compound; space group; case; expt.; theory; calculated Eg (direct) [eV]
stannite Cu₂HgSnS₄; -; uniaxial strain ∥ [110]: +2%, transverse dimensions constant; unstrained Cu2HgSnS4 (I-42m): band gap = 0.9 eV (powder, diffuse reflectance); HSE06; 0.668
Mg2CdZnO4; Cm; -; -; HSE06; 2.967